First-principles data

We ran HSEsol on gallium(III) phosphide [F$\bar{4}$3m] (using the GaAs cell parameters) and found that its calculated bandgap is 1.32 eV. When unstrained GaP (F-43m) is measured, the band gap is 2.26 eV (approximate). We ran GGA-PBE on HfSiC$_2$ [Pm] and found that its calculated bandgap is 0.36 eV. When InGa$_2$AlAs$_4$ [Pm] is calculated with HSE06@PBE, the calculated bandgap is 1.29 eV. We ran GGA-PBEsol on a sheet of CrBi2S2Te2 (+1.5% biaxial strain in its plane) and found that its calculated bandgap is 0.00 eV. When cadmium(II) sulfate [F$\bar{4}$3m] (at p = 1.5 GPa) is calculated with GGA-PBEsol, the calculated bandgap is 3.61 eV. We ran GGA-PBE on HfSn$_3$O$_8$ [I$\bar{4}$2m] and found that its calculated bandgap is 1.87 eV. We ran PBE0@PBE on Mg4Se3S [Pm-3m] (+2.4% shear strain between [001] and [110]) and found that its calculated bandgap is 3.33 eV. We ran GGA-PBE on SrSnTi2Se6 [P4/mmm] (at 3 GPa) and found that its calculated bandgap is 0.00 eV. When ordered Si$_{0.5}$Ge$_{0.25}$Sn$_{0.25}$ [P3m1] ((11$\bar{2}$0)-plane biaxial strain: +0.8%) is calculated with r²SCAN, the calculated bandgap is 0.00 eV. We ran WC on MoSiC$_2$ [R3m] and found that its calculated bandgap is 0.00 eV. We ran DFT-LDA on WMo$_2$ [P$\bar{3}$m1] ((0001)-plane biaxial strain: +1%) and found that its calculated bandgap is 0.00 eV. When Cs2PdI6 [I4/mmm] is calculated with HSE06@PBE, the calculated bandgap is 1.26 eV. We ran PBE+D4 on diamond (carbon) ((001)-plane biaxial strain: -1.5%) and found that its calculated bandgap is 3.97 eV. Measurements on unstrained C (diamond II, Fd-3m) find a band gap of 5.47 eV. We ran HSE06@PBE on In2GaP3 [Imm2] (+1.6% uniaxial strain along [010], other dimensions held) and found that its calculated bandgap is 1.47 eV. When TiTa$_3$NbC$_5$ [Imm2] (uniaxial strain ∥ [001]: +0.75%) is calculated with WC, the calculated bandgap is 0.00 eV. When NaCuS [P4/nmm] is calculated with DFT-LDA, the calculated bandgap is 0.43 eV. When Ti$_4$S$_2$Se$_3$Te$_3$ [P3m1] (using the Mo$_4$S$_2$Se$_3$Te$_3$ cell parameters) is calculated with HSE, the calculated bandgap is 0.00 eV. We ran DFT-LDA on 3R-tantalum(IV) sulfide (at p = 1 GPa) and found that its calculated bandgap is 0.00 eV. When Ga$_2$AlN$_2$P [P3m1] ((0001)-plane biaxial strain: -0.75%) is calculated with r²SCAN, the calculated bandgap is 0.00 eV. We ran PBE0@PBE on HfZrGe2O8 [I-4] (at 10 GPa) and found that its calculated bandgap is 6.82 eV. When wurtzite cadmium selenide [P6$_3$mc] is calculated with GW (G₀W₀@PBE), the calculated bandgap is 1.12 eV. In the lab, it shows a band gap of 1.74 eV (hexagonal). When HfZrO4 [Pc] is calculated with PBE0@PBE, the calculated bandgap is 6.69 eV. We ran GGA-PBE on TiNbCo$_4$ [Pmma] ((010) biaxial strain, ε$_∥$ = +2.4%, ε$_⊥$ = 0) and found that its calculated bandgap is 0.00 eV. When trigonal tellurium [P3$_1$21] ((0001)-plane biaxial strain: -2%) is calculated with HSE, the calculated bandgap is 0.42 eV. Experiment gives unstrained Te (P3121) a band gap of 0.33 eV (0 K, direct). When calcium titanium oxide [P4mm] is calculated with AM05, the calculated bandgap is 2.07 eV. Experimentally, CaTiO3 (perovskite, Pnma) has a band gap of 3.56 eV. We ran GGA-PBE on BaSnZr2O6 [Pmm2] (-2.4% biaxial strain in the (010) plane) and found that its calculated bandgap is 2.85 eV. We ran PBE+rVV10L on Zr3Se4Te2 [C2/m] (at 1.5 GPa) and found that its calculated bandgap is 0.00 eV. We ran B3PW91 on lead sulphide [Fm$\bar{3}$m] (using the PbSe cell parameters) and found that its calculated bandgap is 1.67 eV. As measured, unstrained PbS (Fm-3m) has a band gap of 0.41 eV (powder, diffuse reflectance). When GeSi2N4 [Pm] is calculated with r²SCAN, the calculated bandgap is 3.93 eV. We ran r²SCAN on InBPSb [R3m] and found that its calculated bandgap is 0.69 eV. We ran PBEsol+D3(BJ) on gallium antimonide [Pa$\bar{3}$] and found that its calculated bandgap is 0.00 eV. As measured, GaSb (sphalerite, F-43m) has a band gap of 0.72 eV. When WTiO$_4$ [I$\bar{4}$m2] is calculated with PW91, the calculated bandgap is 0.00 eV.